According to PET-OMAD-S (machine-learned potential), VSi (Cmmm) (remark: without LO-TO splitting) has a top optical phonon of 419 cm⁻¹.
At the MACE-MPA-0+D3(BJ) (machine-learned potential) level, Pb$_{2}$HfZrO$_{6}$ (P4/mmm) (under 6 GPa pressure) (remark: without LO-TO splitting) shows a top optical phonon of 802 cm⁻¹.
At the MACE-MPA-0 (machine-learned potential) level, GaAl$_{3}$O$_{6}$ (R3) ((0001) plane strained biaxially by +0.75%) (remark: without LO-TO splitting) shows a top optical phonon of 697 cm⁻¹.
At the PBEsol level, SnGeSiO$_{6}$ (P2) (remark: without LO-TO splitting) shows a top optical phonon of 1066 cm⁻¹.
According to revPBE+D3(BJ), zinc-blende InAs (F-43m) (-1% biaxial strain in the (001) plane) (remark: doubtful: the smearing may have much effect on the result; without LO-TO splitting) has a top optical phonon of 219 cm⁻¹. Experimentally, unstrained InAs (F-43m) has a highest zone-centre phonon of 214.8 cm⁻¹.
At the PBE level, Ti$_{2}$SnO$_{6}$ (C222) (remark: without LO-TO splitting) shows a top optical phonon of 937 cm⁻¹.
According to PBEsol, Ga$_{4}$SnSiO$_{10}$ (Amm2) (remark: without LO-TO splitting) has a top optical phonon of 847 cm⁻¹.
According to PET-MAD-S 1.6+D3(BJ) (machine-learned potential), KLiAu$_{2}$S$_{2}$ (Amm2) ((001) plane strained biaxially by -0.8%) (remark: without LO-TO splitting) has a top optical phonon of 339 cm⁻¹.
At the SevenNet-l3i5 (machine-learned potential) level, AuNi$_{2}$Sn (Fm$\bar{3}$m) (remark: without LO-TO splitting) shows a top optical phonon of 177 cm⁻¹.
At the PBE level, LiBSe$_{2}$ (R3m) (remark: without LO-TO splitting) shows a top optical phonon of 765 cm⁻¹.
According to PBE, NaI (Fm$\bar{3}$m) ((001) plane strained biaxially by +2.4%) (remark: without LO-TO splitting) has a top optical phonon of 118 cm⁻¹. Experimentally, NaI (Fm-3m) has a highest zone-centre phonon of 115 cm⁻¹ (film, far-infrared transmission).
At the LDA level, YScAl$_{2}$N$_{4}$ (P2/m) ((001) plane strained biaxially by -1%) (remark: without LO-TO splitting) shows a top optical phonon of 705 cm⁻¹.
At the PBEsol level, A-type Y2O3 (P-3m1) (+3% biaxial strain in the (11-20) plane, other dimensions held) (remark: without LO-TO splitting) shows a top optical phonon of 469 cm⁻¹. As measured, unstrained Y2O3 (Ia-3) has a highest zone-centre phonon of 592 cm⁻¹ (powder, Raman).
According to PBE, Sr$_{2}$ZrHfO$_{6}$ (I4/m) (remark: without LO-TO splitting) has a top optical phonon of 790 cm⁻¹.
According to LDA, WMoSi$_{4}$ (Cmmm) ((100) plane strained biaxially by -1.5%) (remark: without LO-TO splitting) has a top optical phonon of 473 cm⁻¹.
At the GFN1-xTB (tight binding) level, SiGe (P$\bar{6}$m2) (+0.8% uniaxial strain parallel to [11$\bar{2}$0]) (remark: without LO-TO splitting) shows a top optical phonon of 432 cm⁻¹. Experiment gives Si0.5Ge0.5 (diamond-type random alloy, Fd-3m) a highest zone-centre phonon of 490 cm⁻¹ (film, 300 K, Raman scattering).
At the vdW-DF-cx level, MgIr$_{2}$Ge (Fm$\bar{3}$m) (remark: without LO-TO splitting) shows a top optical phonon of 358 cm⁻¹.
According to PBEsol, Ge$_{2}$SSe (R$\bar{3}$m) (remark: without LO-TO splitting) has a top optical phonon of 198 cm⁻¹.
At the PBEsol level, rock-salt ScSb (Fm-3m) (remark: without LO-TO splitting) shows a top optical phonon of 219 cm⁻¹.
At the PBE level, a 2D sheet of CdSe (remark: without LO-TO splitting) shows a top optical phonon of 201 cm⁻¹.
At the PET-OMAD-S (machine-learned potential) level, GaAlP$_{2}$ (P3m1) (under 4 GPa pressure) (remark: without LO-TO splitting) shows a top optical phonon of 462 cm⁻¹.
At the MACE-MPA-0 (machine-learned potential) level, a 2D sheet of SiTe$_{2}$ (remark: without LO-TO splitting) shows a top optical phonon of 248 cm⁻¹.
At the LDA level, RbBr (Pm$\bar{3}$m) ((001) plane strained biaxially by -1%) (remark: without LO-TO splitting) shows a top optical phonon of 93 cm⁻¹. As measured, RbBr (Fm-3m) has a highest zone-centre phonon of 88 cm⁻¹ (film, far-infrared transmission).
At the PBEsol level, a sheet of Ga2SeS (remark: without LO-TO splitting) shows a top optical phonon of 347 cm⁻¹.
According to PET-OMat-S (machine-learned potential), CdZnO$_{2}$ (P3m1) ((0001) plane strained biaxially by +2.25%) (remark: without LO-TO splitting) has a top optical phonon of 490 cm⁻¹.
According to PET-OMAD-S (machine-learned potential), hexagonal close-packed Re (remark: without LO-TO splitting) has a top optical phonon of 147 cm⁻¹.
According to MACE-MPA-0+D3(BJ) (machine-learned potential), HfZr$_{2}$SnO$_{8}$ (C222) (remark: without LO-TO splitting) has a top optical phonon of 721 cm⁻¹.
According to MACE-MPA-0 (machine-learned potential), KI (P6$_{3}$/mmc) (under 2 GPa pressure) (remark: without LO-TO splitting) has a top optical phonon of 151 cm⁻¹. Measurements on KI (Fm-3m) find a highest zone-centre phonon of 101 cm⁻¹ (film, far-infrared transmission).
According to PBEsol, CaHgOS (P6$_{3}$mc) ((0001) plane strained biaxially by -1.6%) (remark: without LO-TO splitting) has a top optical phonon of 521 cm⁻¹.
At the PBEsol level, hexagonal GaN ((11$\bar{2}$0) plane strained biaxially by +3.6%) (remark: without LO-TO splitting) shows a top optical phonon of 620 cm⁻¹. Experiment gives unstrained GaN (P63mc) a highest zone-centre phonon of 692 cm⁻¹ (300 K, inelastic x-ray scattering).
According to MACE-MPA-0 (machine-learned potential), Tl$_{2}$Te$_{5}$ (I4/m) (remark: without LO-TO splitting) has a top optical phonon of 135 cm⁻¹.
According to CHGNet 0.3.0 (machine-learned potential), ScFe3O6 (R3) (remark: without LO-TO splitting) has a top optical phonon of 568 cm⁻¹.